First-principles data

At the DFT-HSE06 level, LaNiSb (P63/mmc) shows a density of states N(E) averaged over approximately EF ± 0.2 eV of 0.236 states/eV per atom.
According to WC, BaLi2O2 (I41/amd) has an elastic constant C13 of 50.09 GPa, an elastic constant C33 of 136.7 GPa, an elastic constant C44 of 28.49 GPa, a polycrystalline Poisson's ratio ν (Hill average) of 0.299, a polycrystalline P-wave velocity of 5.228 km/s and a polycrystalline shear wave velocity of 2.799 km/s.
According to DFT-HSE06, Hf4NiGa (P4/mcc) has a calculated band gap Eg of 0.00 eV.
According to DFT-PBEsol, ZrVSb (I4/mmm) has a density of states N(E) averaged over approximately EF ± 0.2 eV of 0.634 states/eV per atom, a VRH shear modulus G of 50.55 GPa, a Young's modulus (Voigt–Reuss–Hill average) of 135.2 GPa, an elastic constant C11 of 166.1 GPa, an elastic constant C12 of 119.0 GPa and an elastic constant C13 of 112.3 GPa.
At the DFT-PBEsol level, LiIr2NaO6 (R3) shows a calculated band gap Eg of 0.00 eV.
According to DFT-PBEsol, Ca4ZnO5 (I4) has a formation energy of -2.66 eV per atom.
According to LAK, PdF3 (R-3c) (+3.6% equibiaxial strain in (10-10)) has a density of states N(E) averaged over approximately EF ± 0.2 eV of 0.504 states/eV per atom.
At the HLE17 level, WTi2S6 (C2/m) shows a density of states N(E) averaged over approximately EF ± 0.2 eV of 0.557 states/eV per atom.
According to SevenNet-l3i5 (machine-learned potential), Ba3Mg2Cu2As4 (P-3m1) (remark: without LO-TO splitting) has a maximum zone-center phonon frequency (no LO-TO splitting) of 219 1/cm.
At the DFT-HSE06 level, MgZn5Se2Te4 (P3m1) shows a lattice parameter a of 4.265 Å, a lattice parameter c of 21.11 Å, a crystallographic density Dx of 5.091 g cm⁻³, a mean nearest-neighbour distance of 2.583 Å, a minimum first-shell distance around Te of 2.633 Å and a largest Te–ligand distance in the first coordination shell of 2.794 Å.
According to DFT-PBEsol, Ca3V2O8 (C2/m) (-2.25% uniaxial strain along [010], other dimensions held) has a directional harmonic mean hole mass ⟨1/mh*⟩⁻¹ of 2.290 mₑ, a strain energy per atom of 3.248 meV/atom and a uniaxial stress (tension positive) of -3.511 GPa.
According to DFT-r2SCAN, Nb2CoIrNi8 (P-4m2) (remark: doubtful: two programs disagree under PBEsol) has a total magnetic moment per atom of 0.35 Bohr magnetons per atom.
According to DFT-PBEsol, SrHOCl (P63mc) (+1.5% equibiaxial strain in (11-20)) has a strain energy per atom of 1.415 meV/atom and a mean biaxial stress (tension positive) of 0.966 GPa.
According to DFT (LDA), TaW4Mo4 (I4/mmm) has a mean atomic volume of 15.5 Å³ per atom.
At the HISS level, Sr2IrRhZn4 (Amm2) shows a mean atomic volume of 21.7 Å³ per atom.
At the PET-OMAD-S (machine-learned potential) level, WPd3Cu2 (P4/mmm) (+2% biaxial strain in the (001) plane, other dimensions held) shows a strain energy per atom of 13.44 meV/atom and a mean biaxial stress (tension positive) of 7.539 GPa.
According to PET-MAD-S 1.6 (machine-learned potential), AlSiO3 (P-31m) has a mean atomic volume of 10.7 Å³ per atom.
At the N12 level, C10H6Tl2F4N4 (C2/m) (at a pressure of 3 GPa) (remark: doubtful) shows a directional harmonic mean hole mass ⟨1/mh*⟩⁻¹ of 2.227 mₑ.
According to DFT-HSE06, ZnY2Pd3 (P4/mmm) (-2% equibiaxial strain in (001)) has a calculated band gap Eg of 0.00 eV.
According to DFT-r2SCAN, Li2MgNi3H9 (P-3m1) (-3% biaxial strain in the (0001) plane) has a density of states N(E) averaged over approximately EF ± 0.4 eV of 0.128 states/eV per atom, a strain energy per atom of 7.523 meV/atom and a mean biaxial stress (tension positive) of -6.009 GPa.
According to HSE06+D3, C8H14O6Te2 (P-1) has a mean atomic volume of 9.6 Å³ per atom.
At the SevenNet-0 (machine-learned potential) level, BaSrLi2S2F2 (P4mm) (remark: without LO-TO splitting) shows a maximum zone-center phonon frequency (no LO-TO splitting) of 394 1/cm.
According to PET-MAD-S 1.6 (machine-learned potential), hexagonal-diamond Ge (remark: without LO-TO splitting) has a maximum zone-center phonon frequency (no LO-TO splitting) of 290 1/cm. In the lab, it shows a highest zone-centre phonon of 299 cm⁻¹ (4-layer polytype, powder, Raman).
At the BLYP level, Co6BPb2 (P-62m) shows a density of states N(E) averaged over approximately EF ± 0.2 eV of 1.483 states/eV per atom, a degree of spin polarisation around EF of -74.29 % and a maximum local spin moment of 1.175 μB.